Simulation summary

Cr2Br5Cl, sheet / GGA-PBEsol / magnetization M: 0.8 μB/atom
lithium thiophosphate (Li3PS4) (I-42m, No. 121) / GGA-PBE / cell length a: 5.594 Å / unit-cell parameter c: 10.22 Å / density: 1.869 g/cm³ / mean nearest-neighbour (NN) spacing: 2.218 Å / ⟨dNN⟩ for S: 2.070 Å
C3Si5 (R3m), (11-20) surface, 7.9 Å film / r²SCAN (remark: doubtful: it includes the strain energy of another functional's geometry) / surface energy: 1.6 J/m2
gallium phosphate (GaPO4) (C222_1, No. 20), (1 1 0) slab, 5.0 Å thick film / GLLB-SC / theoretical band-gap energy: 7.9 eV [expt.: bulk GaPO4 (P3121): band gap = 7.1 eV]
HfZr3Nb2N6 (P-6m2) / r²SCAN / cell length a: 3.098 Å / unit-cell parameter c: 16.57 Å
NaSb (P21/c), (001) surface, 11.2 Å film / GGA-PBEsol (remark: doubtful: it includes the strain energy of another functional's geometry) / surface energy: 0.3 J/m2
cupric oxide (CuO) (P4_2/mmc, No. 131), (1 0 1) slab, 5.0 Å thick film / GGA-PBEsol / mean nearest-neighbour (NN) spacing: 1.836 Å / slab thickness between the outermost nuclei: 3.508 Å / shortest nearest-neighbor distance: 1.813 Å
ordered Sc0.5Ga0.5N (P3m1, No. 156), (11-20) slab, 8.5 Å thick film / GGA-PBE / surface energy: 1.3 J/m2
Ba3SrS4 (Pm-3m), Mg substituting for Sr, 1 in 4 / PW91 (remark: doubtful: it includes the strain energy of another functional's geometry) / ΔE_sub: 2.3 eV
lanthanum lutetium oxide (LaLuO3), thin (11-20)-oriented layer, around 8 Å in thickness, indices relative to the ordered structure's axes, outermost La exchanged for Al / GGA-PBE / E_vac − E_VBM: 6.7 eV
corundum-type indium oxide, (0001) slab, 7.4 Å thick film / GGA-PBEsol / E_vac − E_VBM: 7.2 eV [expt.: In2O3 (Ia-3): ionisation energy = 8.15 eV]
In2AlP2As (Cm, No. 8), (0 1 0) slab, 4.1 Å thick film / PBE0@PBE / EA: 3.0 eV
AlCu (R-3m, No. 166), (11-20) slab, 9.6 Å thick film / LDA / electronic density of states near the Fermi level (within about 0.2 eV): 0.383 states/eV per atom
silver tetrafluoroaurate (AgAuF4) (I4/mcm, No. 140) / LDA (remark: doubtful) / theoretical energy separation between the highest filled and lowest empty states: 0.578 eV
Cs2CdSe2O6 (R-3m) / GGA-PBEsol / mean atomic volume: 18 Å3/atom [expt.: volume = 18.52 Å³/atom (298 K, diffraction)]
ScCd3 (P6_3/mmc, No. 194), Zr_Sc center, 1/6 substitution / GGA-PBE / cell length a: 6.385 Å / unit-cell parameter c: 4.907 Å / mean dopant–neighbour distance over the 12 closest atoms: 3.132 Å / volumetric strain based on volume per atom: -0.294 %
NbMoSe4 (Cm, No. 8) / GGA-PBE / electronic density of states near the Fermi level (within about 0.2 eV): 0.552 states/eV per atom
ordered Si0.5Ge0.5 (P-6m2, No. 187), In_Si center, 1/18 substitution / PET-OMat-S (machine-learned potential) / ΔE_sub: 0.9 eV
BiVC2 (P3m1) / PBE+D3(BJ) / cell length a: 3.464 Å / unit-cell parameter c: 11.79 Å / density: 7.695 g/cm³ / mean nearest-neighbour (NN) spacing: 2.103 Å / average layer spacing d_avg: 11.79 Å
luzonite Al0.25Ga0.75As / GFN1-xTB (tight binding) / mean atomic volume: 23 Å3/atom
ordered Sn0.25Si0.25Ge0.5 (R3m, No. 160), (11-20) slab, 6.3 Å layer with hydrogen surface passivation / GGA-PBE / film thickness t between the outermost non-hydrogen atom centers: 4.323 Å / minimum pair distance r_min (H atoms omitted): 2.417 Å
AgInSn (P3m1, No. 156) / GGA-PBEsol / electronic density of states near the Fermi level (within about 0.2 eV): 0.365 states/eV per atom / average vF: 10.50 10⁵ m/s / VRH shear modulus G: 16.05 GPa / Hill-averaged Young's modulus: 44.25 GPa / stiffness matrix element C11: 71.60 GPa / stiffness matrix element C12: 46.59 GPa
TlAlPSb (P3m1) / GGA-PBEsol / mean atomic volume: 27 Å3/atom
ordered W0.5Mo0.5O3 (Amm2, No. 38), freestanding sheet, number of layers: 1 / MS2 (remark: doubtful) / EA: 8.7 eV